First-principles data

compound	space group	case	theory	bulk modulus K [GPa]	experiment
Cd2SSe	#160	-	PBEsol	57	-
Ga3Al3NAs5	Pmm2	-	GFN1-xTB (tight binding)	66	-
MgZn5O6	Cm	-	rigid-ion Morse (force field)	145	-
Cs2Ga2SO3	#166	-	LDA	71	-
Ba2TiCrO6	#123	-	SevenNet-l3i5 (machine-learned potential)	152	-
Ir (iridium)	-	-	vdW-DF-cx	382	bulk modulus 360 GPa (fcc, powder, 298 K, XRD compression EoS fit)
HgF2 (mercuric fluoride)	#225	-	r²SCAN	106	bulk modulus 94.4 GPa (powder, high-pressure X-ray diffraction)
Cu6PbGa	#25	-	SevenNet-l3i5 (machine-learned potential)	96	-
Al5GaSb6	#157	-	PBE	49	-
zinc-blende InSb	F-43m	-	rev-vdW-DF2	37	bulk modulus 47.4 GPa (zincblende)
rutile-type cobalt(II) fluoride	-	-	PET-OMat-S (machine-learned potential)	97	bulk modulus 104 GPa (at room temperature, by x-ray diffraction under pressure)
AlGa2P2As	#119	-	PBEsol	80	-
In2GaPSb2	#156	-	PBE	45	-
Ni2PAs	C2/m	-	MACE-MPA-0 (machine-learned potential)	132	-
stishovite (silica)	#136	-	r²SCAN	310	bulk modulus 316 GPa (stishovite (rutile structure), 298 K, adiabatic)
Al (aluminum)	-	-	r2SCAN+rVV10	94	bulk modulus 72 GPa (298 K)
LiPbBr3	Pm-3m	-	PBEsol	22	-
rock salt scandium nitride	-	-	PET-OMAD-S (machine-learned potential)	194	bulk modulus 221 GPa (powder, synchrotron XRD in a diamond anvil cell to 53.9 GPa)
In6AlSb7	#8	-	PET-OMat-S (machine-learned potential)	41	-
cubic PbMoO3	-	in the BaMoO3 lattice	PBE	158	-
spinel hafnium(IV) nitride	-	-	SevenNet-l3i5+D3(BJ) (machine-learned potential)	194	Hf3N4 (phase not stated): bulk modulus 227 GPa
Ga3Al3N4As2	#8	-	PET-OMat-S (machine-learned potential)	115	-
MgZnGe2O6	R3	on the lattice of MgZnSn2O6	PET-OMAD-S (machine-learned potential)	32	-
PdSe2 (palladium diselenide)	#205	-	PBE	84	-
GeTeO4	Cmmm	-	MACE-MPA-0+D3(BJ) (machine-learned potential)	175	-
cubic barium stannate	-	-	PBEsol	150	bulk modulus 178 GPa (cubic perovskite, powder, high-pressure x-ray diffraction)
Nb (niobium)	-	-	PBE	169	bulk modulus 170.2 GPa (bcc)
MnReS4	#10	-	PET-OMat-S (machine-learned potential)	96	-
Ru2FeSn	Fm-3m	-	AM05	222	-
ZrSn2S4Se2	#156	-	PET-OMat-S+D3(BJ) (machine-learned potential)	40	-
hexagonal cadmium telluride	-	-	AM05	36	CdTe (cubic ZnS type, F-43m): bulk modulus 42 GPa (mean cation polyhedral modulus, equals crystal's by symmetry)
zinc blende beryllium sulfide	-	-	PBEsol	97	bulk modulus 105 GPa